DFT results

r2SCAN+D3(BJ) predicts that CaBe2Ge2 (No. 129) has a density of states within about 0.2 eV of the Fermi level of 0.149 states/eV per atom.
DFT-PBE gives AuCuCd2Pb2 (F222) a lattice constant a of 5.367 Å, a lattice constant b of 10.12 Å, a lattice constant c of 10.22 Å, a density of 10.76 g/cm³, a mean distance to the nearest neighbour of 2.905 Å and a shortest distance from Pb to its first shell of neighbours of 3.040 Å.
DFT-PBEsol predicts that TiP (No. 225) (started as C2/m) has a density of states within about 0.4 eV of the Fermi level of 0.625 states/eV per atom.
DFT-PBEsol gives PbRu2SnO6 (No. 123) a volume of 12 Å³/atom.
DFT-PBE predicts that TiTa (Cmmm) (-2.4% uniaxial strain along [100]) has a calculated band gap of 0.0 eV.
HSE06@PBE predicts that In3B5N8 (No. 25) has a calculated smallest direct gap of 1.531 eV.
GW (G0W0 from PBE) gives Sb2Se2Te (No. 160) (+2% biaxial strain in the (0001) plane) (remark: doubtful: the step to a band edge, which was taken from another method's bands, may not hold here) a calculated band gap of 0.2 eV.
rev-vdW-DF2 gives Ge4SSe2Te (Pm) (+3% uniaxial strain along [010]) a volume of 24 Å³/atom.
DFT-PBE gives a sheet of ZrSnS4 a formation energy of -0.9 eV/atom.
GFN1-xTB (tight binding) predicts that Sn5Ge3Si4 (No. 156) (-1.5% uniaxial strain along [1-100]) has an energy relative to the unstrained cell of 1.208 meV/atom and a uniaxial stress, positive in tension of -0.826 GPa.
WC predicts that TiSn3S4Se4 (C2/m) (+3% biaxial strain in the (010) plane) has a density of states within about 0.4 eV of the Fermi level of 0.330 states/eV per atom.
rSCAN gives BiLaO3 (R3c) (remark: doubtful: it includes the strain energy of another functional's geometry) a formation energy of -2.5 eV/atom.
WC predicts that Bi2InGaO6 (No. 187) (at 6 GPa) has a calculated band gap of 1.3 eV.
DFT-PBE gives BaPb (Cmcm) (+1.6% biaxial strain in the (001) plane) a density of states within about 0.2 eV of the Fermi level of 0.435 states/eV per atom.
PET-OMat-S (machine-learned potential) predicts that TiVHg (I4mm) has a formation energy of 0.1 eV/atom.
MACE-MPA-0+D3(BJ) (machine-learned potential) gives GeSSe (No. 156) an elastic constant C44 of 6.92 GPa and a Poisson's ratio (Hill average) of 0.311.
Experiment gives unstrained BiSCl (Pnma) a volume of 25.33 Å³/atom (diffraction). PET-OMat-S+D3(BJ) (machine-learned potential) predicts that demicheleite-(Cl) (BiSCl) (-1.5% biaxial strain in the (001) plane) has a volume of 25 Å³/atom.
DFT-PBEsol gives monoclinic WP2 (+1.6% uniaxial strain along [010], other dimensions held) a density of states within about 0.2 eV of the Fermi level of 0.289 states/eV per atom, an energy relative to the unstrained cell of 3.686 meV/atom and a uniaxial stress, positive in tension of 5.063 GPa.
PBE+D3 gives CdMgGa4O8 (No. 216) (+2% biaxial strain in the (001) plane) a calculated band gap of 2.2 eV.
DFT (LDA) gives SnGeS2 (No. 8) (-0.75% biaxial strain in the (001) plane) a strain normal to the (001) plane of 0.671 %.
DFT-PBE gives Li2SnF6 (No. 162) (+1% uniaxial strain along [11-20], other dimensions held) a lowest optical phonon at the zone centre (negative if imaginary) of 164.1 cm⁻¹, a mean electronic relative permittivity of 2.240 and a long-wavelength refractive index (mean over directions) of 1.497.
DFT-PBEsol gives Sr2AlBiO6 (No. 123) (remark: without LO-TO splitting) a highest zone-center phonon frequency of 785 cm-1.
GW (G0W0 from PBEsol) predicts that LiInO2 (P4/nmm) (-1.5% biaxial strain in the (001) plane) has a calculated smallest direct gap of 2.593 eV.
SevenNet-0 (machine-learned potential) predicts that Ba2TiNbO6 (No. 123) has a formation energy of -3.0 eV/atom.
GLLB-SC predicts that Sc2GaAlO6 (No. 187) has a hole mass (harmonic mean over directions) of 1.250 m_e.
DFT-PBEsol predicts that LaPd2Sb2 (P4/nmm) has a density of states within about 0.2 eV of the Fermi level of 0.364 states/eV per atom.
revPBE gives Cu2ZnSnS4 (I-42m) a calculated band gap of 0.0 eV.
DFT (LDA) gives orthorhombic PtGe a density of states within about 0.2 eV of the Fermi level of 0.256 states/eV per atom.
DFT (r2SCAN) predicts that Si5GeN8 (Pm) (+1.5% biaxial strain in the (001) plane) has a hole mass (harmonic mean over directions) of 1.044 m_e and a mean in-plane stress, positive in tension of 6.839 GPa.
DFT-PBEsol predicts that a sheet of GeBi2Te4 (+2% biaxial strain in its plane) has an energy relative to the unstrained cell of 5.755 meV/atom and a mean in-plane stress, positive in tension of 1.969 N/m.
DFT (LDA) predicts that Zr2CSi (Pmm2) (remark: doubtful: it includes the strain energy of another functional's geometry) has a formation energy of -0.3 eV/atom.
PBE+U predicts that BaSr2Cr6O12 (No. 174) has a net magnetic moment of 0.9 μB/atom.